First-principles data

r2SCAN+U gives BeNi2OF4 (space group I41/amd) a formation enthalpy of -2.39 eV/atom.
HSE gives K<sub>2</sub>Sn<sub>2</sub>BiSb (space group P3m1) a formation enthalpy of -0.34 eV/atom.
r2SCAN+rVV10 gives NaEuCl<sub>3</sub> (space group Cmcm) a formation enthalpy of -2.54 eV/atom.
HSE gives Pb<sub>2</sub>LaF<sub>7</sub> (space group P3m1) a formation enthalpy of -3.13 eV/atom.
GGA-PBE predicts that HoNiSi (space group Pnma) has a formation enthalpy of -0.83 eV/atom.
r2SCAN+rVV10 gives KAuBr2 (space group P21/c) a formation enthalpy of -1.02 eV/atom.
r2SCAN+rVV10 predicts that K2Mo5O15 (space group C2/m) has a formation enthalpy of -2.19 eV/atom.
r²SCAN predicts that Li<sub>3</sub>Mn(CN<sub>2</sub>)N (space group P4/nmm) has a formation enthalpy of -0.68 eV/atom.
r²SCAN gives double perovskite Sr<sub>2</sub>GdNbO<sub>6</sub> a formation enthalpy of -3.34 eV/atom.
HSE gives CoO (space group P6<sub>3</sub>/mmc) a formation enthalpy of -1.36 eV/atom. When CoO (Fm-3m) is measured, the formation enthalpy is -56.9 kcal/mol, or -1.23 eV/atom (298 K).
GGA-PBE predicts that Mn<sub>2</sub>Hf<sub>3</sub>Ta<sub>2</sub>O<sub>13</sub> (space group Cm) has a formation enthalpy of -2.81 eV/atom.
r2SCAN+rVV10 gives PbSe (space group Cmcm) a formation enthalpy of -0.63 eV/atom. Experiment gives PbSe (Fm-3m) a formation enthalpy of -102.9 kJ/mol, or -0.5332 eV/atom (298 K).
r²SCAN predicts that Mg(ClO<sub>4</sub>)<sub>2</sub> (space group C2/m) has a formation enthalpy of -0.53 eV/atom. Experimentally, Mg(ClO4)2 (P21/c) has a formation enthalpy of -588.3 kJ/mol (298 K).
r²SCAN predicts that CaB<sub>2</sub>O<sub>4</sub> (space group Aea2) has a formation enthalpy of -2.91 eV/atom. When CaB2O4 (orthorhombic, Pbcn) is measured, the formation enthalpy is -2031 kJ/mol.
r²SCAN gives YHfO<sub>2</sub>N (space group P2<sub>1</sub>2<sub>1</sub>2<sub>1</sub>) a formation enthalpy of -3.12 eV/atom.
rev-vdW-DF2 predicts that LiGeP (space group P6<sub>3</sub>mc) has a formation enthalpy of -0.33 eV/atom.
r²SCAN predicts that Ti<sub>3</sub>NiBe<sub>3</sub>Al<sub>2</sub> (space group P-62m) has a formation enthalpy of -0.28 eV/atom.
r2SCAN+rVV10 gives Ba<sub>2</sub>MgF<sub>6</sub> (space group Fm-3m) a formation enthalpy of -4.07 eV/atom.
r2SCAN+rVV10 predicts that AgTaO<sub>3</sub> (space group Cmcm) has a formation enthalpy of -2.21 eV/atom.
r²SCAN predicts that LiRhTiO<sub>4</sub> (space group Pmc2<sub>1</sub>) (no spin) has a formation enthalpy of -2.24 eV/atom.
GGA-PBE predicts that Hf<sub>4</sub>Os<sub>3</sub>Ir (space group Im-3m) has a formation enthalpy of -0.70 eV/atom.
r²SCAN predicts that NaTaO<sub>3</sub> (space group R-3) has a formation enthalpy of -2.87 eV/atom. Experimentally, NaTaO3 (orthorhombic perovskite, Pnma) has a formation enthalpy of -1378 kJ/mol, or -2.856 eV/atom (powder, 298 K, oxide melt solution calorimetry with thermochemical cycle).
r²SCAN gives elpasolite Rb2NaYF6 (space group Fm-3m) a formation enthalpy of -3.60 eV/atom.
r²SCAN predicts that TaO<sub>2</sub>F (space group P4/mmm) has a formation enthalpy of -3.12 eV/atom.
r²SCAN gives FeS (space group R32) a formation enthalpy of -0.51 eV/atom. In the lab, FeS (iron-rich pyrrhotite) shows a formation enthalpy of -23.9 kcal/mol (298 K).
r²SCAN predicts that Si<sub>5</sub>P<sub>4</sub>H<sub>10</sub> (space group P1) has a formation enthalpy of -0.05 eV/atom.
rev-vdW-DF2 gives LuOBr (space group Pmmn) a formation enthalpy of -2.93 eV/atom.
r2SCAN+U+rVV10 gives MnBr<sub>2</sub> (space group C2/m) a formation enthalpy of -1.23 eV/atom. In experiments on MnBr2 (trigonal, P-3m1), the formation enthalpy is -379 kJ/mol (298 K).
HSE predicts that Li<sub>2</sub>SrGeO<sub>4</sub> (space group Pc) has a formation enthalpy of -2.25 eV/atom.
r2SCAN+rVV10 predicts that KNaSi<sub>8</sub> (space group P2<sub>1</sub>/c) has a formation enthalpy of 0.03 eV/atom.
r²SCAN predicts that CrVN<sub>2</sub> (space group P6<sub>3</sub>/mmc) has a formation enthalpy of -1.03 eV/atom.
r2SCAN+rVV10 predicts that Al3PS3 (space group R-3m) has a formation enthalpy of -1.05 eV/atom.